formula	symmetry	system	method	remark	result	experimental value
LiFePb2O6	R3, No. 146	neutral antisite Pb on the Fe sublattice (PbFe), 40-atom cell	MS0	-	density of states within about 0.4 eV of the Fermi level 0.107 states/eV per atom; spin polarisation near the Fermi level -32.61 %; net spin moment of the cell 2.942 μB; largest spin moment on one atom 0.998 μB	-
Lu6Al2N	Fm-3m, No. 225	-	HSE06	-	density of states within about 0.4 eV of the Fermi level 0.644 states/eV per atom	-
L12 VPd3	-	Y replacing vanadium (Y_V), 1 in 8	r²SCAN	-	density of states within about 0.4 eV of the Fermi level 0.800 states/eV per atom; spin polarisation near the Fermi level 54.84 %; net spin moment of the cell 10.54 μB; largest spin moment on one atom 1.812 μB	-
TiNb2Pt	P42/mmc, No. 131	Pd replacing Pt (PdPt), 1 in 8	r²SCAN	-	density of states within about 0.4 eV of the Fermi level 0.824 states/eV per atom	-
LaZnSi	I41md, No. 109	neutral interstitial H atom (H_i), 30-atom cell	WC	-	density of states within about 0.4 eV of the Fermi level 0.573 states/eV per atom	-
Zr5CuSb3	P63/mcm, No. 193	neutral antisite Sb on the Cu sublattice (SbCu), 36-atom cell	HSE06	-	density of states within about 0.4 eV of the Fermi level 0.414 states/eV per atom	-
ordered Sn0.6Ge0.4	Cm, No. 8	In replacing Ge (InGe) (next to 3 Ge and 1 Sn), 1 in 12	HSEsol	-	density of states within about 0.4 eV of the Fermi level 0.128 states/eV per atom	-
ordered Mg7In0.5Ga0.5	P4/mmm, No. 123	-	r²SCAN+SOC	doubtful	density of states within about 0.4 eV of the Fermi level 0.346 states/eV per atom	-
Ti2VSi2	P4/mbm, No. 127	-	mBEEF	-	density of states within about 0.4 eV of the Fermi level 0.577 states/eV per atom	-
La2Fe2GeSi	P4mm, No. 99	-	HSE06	-	density of states within about 0.4 eV of the Fermi level 0.643 states/eV per atom	-
BaNi4Ga6	P-6m2	neutral Ni vacancy (8-fold site), 33-atom cell	r²SCAN	-	density of states within about 0.4 eV of the Fermi level 0.426 states/eV per atom	-
As8Se3	R-3m, No. 166	P replacing Se (PSe) (6-fold site), 1 in 12	LDA	-	density of states within about 0.4 eV of the Fermi level 0.128 states/eV per atom	-
Mg2Si	Pnma, No. 62	Cd replacing Mg (CdMg) (13-fold site), 1 in 32	vdW-DF2	-	density of states within about 0.4 eV of the Fermi level 0.226 states/eV per atom	-
Zr7C3N4	Cm, No. 8	P replacing N (PN) (site 2 of 4), 1 in 12	PBEsol	-	density of states within about 0.4 eV of the Fermi level 0.255 states/eV per atom	-
Mg4Pd2Sn5	P2/m, No. 10	Cd replacing Sn (CdSn) (site 2 of 3), 1 in 15	MS2	-	density of states within about 0.4 eV of the Fermi level 0.348 states/eV per atom	-
Au13Ag3	Amm2	Cu substituting for Ag (next to 2 Ag and 10 Au), 1 in 6	HSE06	doubtful	density of states within about 0.4 eV of the Fermi level 0.225 states/eV per atom	-
ZrPdIn5	P4/mmm, No. 123	Ni replacing Pd (NiPd), 25% Ni	r²SCAN+SOC	-	density of states within about 0.4 eV of the Fermi level 0.451 states/eV per atom	-
VCrB2	Amm2, No. 38	W replacing vanadium (W_V), 1 in 7	rev-vdW-DF2	-	density of states within about 0.4 eV of the Fermi level 0.556 states/eV per atom	-
U3As4	I-43d, No. 220	-	rVV10	-	density of states within about 0.4 eV of the Fermi level 1.674 states/eV per atom; spin polarisation near the Fermi level 79.57 %; largest spin moment on one atom 1.758 μB	ordered moment 1.85 μB (single crystal, for U, 4 K, magnetisation along the [111] easy axis)
Sb4As2TeSe3	Cm, No. 8	-	vdW-DF2	-	density of states within about 0.4 eV of the Fermi level 0.119 states/eV per atom	-
Au4Cu	I4/mmm, No. 139	neutral Au vacancy (VAu) (next to 8 Au and 4 Cu), 25-atom cell	HSE12	-	density of states within about 0.4 eV of the Fermi level 0.210 states/eV per atom	-
Co5Ni3Ag2	P3m1	Rh substituting for Co (site 5 of 5), 20% Rh	LDA	-	density of states within about 0.4 eV of the Fermi level 1.902 states/eV per atom; spin polarisation near the Fermi level -16.18 %; net spin moment of the cell 3.64 μB; largest spin moment on one atom 1.878 μB	-
CoAu2Sn4	P-1, No. 2	-	PBEsol	-	density of states within about 0.4 eV of the Fermi level 0.500 states/eV per atom	-
YTi2Co2	I4/mmm, No. 139	-	PBEsol	-	density of states within about 0.4 eV of the Fermi level 0.848 states/eV per atom	-